Simulation summary

At the G₀W₀@r²SCAN level, Ag2TiBr6 (space group R3) shows a least direct gap by G0W0 from r2SCAN of 1.94 eV and an excess of the least direct gap over the band gap by G0W0 from r2SCAN of 0.00 eV.
At the G₀W₀@r²SCAN level, MgB2O4 (space group I-4) (start: r²SCAN) shows a least direct gap by G0W0 from r2SCAN of 10.42 eV and an excess of the least direct gap over the band gap by G0W0 from r2SCAN of 0.30 eV.
According to G₀W₀@r²SCAN, Li3Nd2LuSe2S4 (space group P-3m1) (start: r²SCAN) (remark: 4f levels left out) has a least direct gap by G0W0 from r2SCAN of 3.94 eV and an excess of the least direct gap over the band gap by G0W0 from r2SCAN of 0.97 eV.
According to G₀W₀@r²SCAN, Na3LiBe2F8 (space group P-3m1) has a least direct gap by G0W0 from r2SCAN of 12.66 eV and an excess of the least direct gap over the band gap by G0W0 from r2SCAN of 0.05 eV.
According to G₀W₀@r²SCAN, β-Ca2SiO4 has a least direct gap by G0W0 from r2SCAN of 7.84 eV and an excess of the least direct gap over the band gap by G0W0 from r2SCAN of 0.00 eV.
At the G₀W₀@r²SCAN level, wurtzite MgS (space group P6_3mc) shows a least direct gap by G0W0 from r2SCAN of 5.60 eV and an excess of the least direct gap over the band gap by G0W0 from r2SCAN of 0.00 eV.
According to G₀W₀@r²SCAN, RbAu (space group Pnma) (start: r²SCAN) has a least direct gap by G0W0 from r2SCAN of 1.32 eV and an excess of the least direct gap over the band gap by G0W0 from r2SCAN of 0.01 eV.
According to G₀W₀@r²SCAN, Li2ThP2 (space group P-3m1) (start: r²SCAN) has a least direct gap by G0W0 from r2SCAN of 1.99 eV and an excess of the least direct gap over the band gap by G0W0 from r2SCAN of 0.30 eV.
At the G₀W₀@r²SCAN level, K3NaS2 (space group P-4m2) shows a least direct gap by G0W0 from r2SCAN of 4.37 eV and an excess of the least direct gap over the band gap by G0W0 from r2SCAN of 0.11 eV.
At the G₀W₀@r²SCAN level, K2PdI6 (space group I4/m) (start: r²SCAN) shows a least direct gap by G0W0 from r2SCAN of 1.24 eV and an excess of the least direct gap over the band gap by G0W0 from r2SCAN of 0.07 eV.
When KMgBi (P4/nmm) is measured, the band gap is 0.02 eV (single crystal, 5.2 K, scanning tunnelling spectroscopy). At the G₀W₀@r²SCAN level, KMgBi (space group P4/nmm) (start: r²SCAN) shows a least direct gap by G0W0 from r2SCAN of 1.42 eV and an excess of the least direct gap over the band gap by G0W0 from r2SCAN of 0.00 eV.
According to G₀W₀@r²SCAN, RbNa2Zn3As3 (space group P6_3/mcm) (start: r²SCAN) has a least direct gap by G0W0 from r2SCAN of 1.20 eV and an excess of the least direct gap over the band gap by G0W0 from r2SCAN of 0.00 eV.